Calculated properties

| compound | space group | method | result | observed |
|---|---|---|---|---|
| skippenite (Bi2TeSe2) | R-3m | HSE06 | calculated band gap 1.19 eV | Bi2TeSe2 (alloy, R-3m): band gap = 0.25 eV (ARPES at 10-80 K) |
| YScTi | P63/mmc | r2SCAN | shear modulus 28 GPa; Young's modulus 72 GPa | - |